First-principles data

CoSbF6 (space group P1) by r2SCAN+U+rVV10 => largest site-resolved magnetic moment 2.61 μ_B, μ<sub>0M</sub> 0.00 T, energy gain of the FM state over the most stable alternative spin configuration -8 meV per magnetic atom
triclinic Ni<sub>2</sub>IrO<sub>5</sub> (space group P-1) by r2SCAN+U => largest site-resolved magnetic moment 1.55 μ_B, μ<sub>0M</sub> 0.32 T, unsigned degree of spin polarisation at E<sub>F</sub> 14 %, energy gain of the FM state over the most stable alternative spin configuration 9 meV per magnetic atom
Nb2S5 (space group P21/m) by r2SCAN+rVV10 => largest site-resolved magnetic moment 0.42 μ_B, μ<sub>0M</sub> 0.00 T, unsigned degree of spin polarisation at E<sub>F</sub> 2 %, energy gain of the FM state over the most stable alternative spin configuration -7 meV per magnetic atom
orthorhombic MnAl<sub>2</sub>Sn (space group Cmcm) by r²SCAN => largest site-resolved magnetic moment 3.12 μ_B, μ<sub>0M</sub> 0.00 T, unsigned degree of spin polarisation at E<sub>F</sub> 0.00 %, energy gain of the FM state over the most stable alternative spin configuration -19 meV per magnetic atom
orthorhombic FeGeS<sub>2</sub> (space group Pbcm) by r2SCAN+rVV10 (remark: the magnetic order is undecided) => largest site-resolved magnetic moment 3.46 μ_B, μ<sub>0M</sub> 0.00 T, unsigned degree of spin polarisation at E<sub>F</sub> 0.00 %
monoclinic Li<sub>5</sub>Fe<sub>3</sub>O<sub>8</sub> (space group C2) by r2SCAN+U (remark: the magnetic order is undecided) => largest site-resolved magnetic moment 3.94 μ_B, μ<sub>0M</sub> 0.25 T, energy gain of the FM state over the most stable alternative spin configuration -16 meV per magnetic atom
NaOsO3 (space group R-3) by r²SCAN => largest site-resolved magnetic moment 1.18 μ_B, μ<sub>0M</sub> 0.00 T, energy gain of the FM state over the most stable alternative spin configuration -256 meV per magnetic atom [lab value: NaOsO3 (Pnma): ordered moment = 1 μB (for Os, by neutrons and x-rays)]
NaNiOsO4 (space group Pmc21) by r2SCAN+U => largest site-resolved magnetic moment 1.62 μ_B, μ<sub>0M</sub> 0.09 T, unsigned degree of spin polarisation at E<sub>F</sub> 53 %, energy gain of the FM state over the most stable alternative spin configuration -100.5 meV per magnetic atom
tetragonal Fe<sub>4</sub>ZnAl<sub>5</sub> (space group P4/m) by r²SCAN (remark: the magnetic order is undecided) => largest site-resolved magnetic moment 2.05 μ_B, μ<sub>0M</sub> 0.00 T, unsigned degree of spin polarisation at E<sub>F</sub> 0.00 %, energy gain of the FM state over the most stable alternative spin configuration -2.5 meV per magnetic atom
Fe2CuAuP2 (space group Cm) by r2SCAN+rVV10 (remark: the magnetic order is undecided) => largest site-resolved magnetic moment 2.58 μ_B, μ<sub>0M</sub> 0.18 T, unsigned degree of spin polarisation at E<sub>F</sub> 17 %, energy gain of the FM state over the most stable alternative spin configuration -43 meV per magnetic atom
tetragonal Sc<sub>3</sub>Hf<sub>2</sub>Co<sub>2</sub>Pd<sub>4</sub>In<sub>2</sub>Sb<sub>3</sub> (space group I-4m2) by r2SCAN+rVV10 => largest site-resolved magnetic moment 1.58 μ_B, μ<sub>0M</sub> 0.00 T, unsigned degree of spin polarisation at E<sub>F</sub> 0.00 %, energy gain of the FM state over the most stable alternative spin configuration -8 meV per magnetic atom
monoclinic NiFe<sub>2</sub>Cl<sub>6</sub> (space group C2/c) by r2SCAN+U+rVV10 => largest site-resolved magnetic moment 3.47 μ_B, μ<sub>0M</sub> 0.00 T, energy gain of the FM state over the most stable alternative spin configuration -25 meV per magnetic atom
monoclinic NiZrF<sub>7</sub> (space group P2<sub>1</sub>) by r2SCAN+U+rVV10 => largest site-resolved magnetic moment 2.22 μ_B, μ<sub>0M</sub> 0.00 T, energy gain of the FM state over the most stable alternative spin configuration -1 meV per magnetic atom
hexagonal BaRu<sub>2</sub>O<sub>5</sub> (space group P6<sub>3</sub>mc) by r²SCAN => largest site-resolved magnetic moment 1.12 μ_B, μ<sub>0M</sub> 0.00 T, energy gain of the FM state over the most stable alternative spin configuration -15 meV per magnetic atom
monoclinic Ca<sub>5</sub>Fe<sub>6</sub>O<sub>14</sub> (space group Cm) by r²SCAN => largest site-resolved magnetic moment 3.58 μ_B, μ<sub>0M</sub> 0.00 T, energy gain of the FM state over the most stable alternative spin configuration -228 meV per magnetic atom
LaYIrO5 (space group C2/m) by r²SCAN => largest site-resolved magnetic moment 0.97 μ_B, μ<sub>0M</sub> 0.00 T, energy gain of the FM state over the most stable alternative spin configuration -64 meV per magnetic atom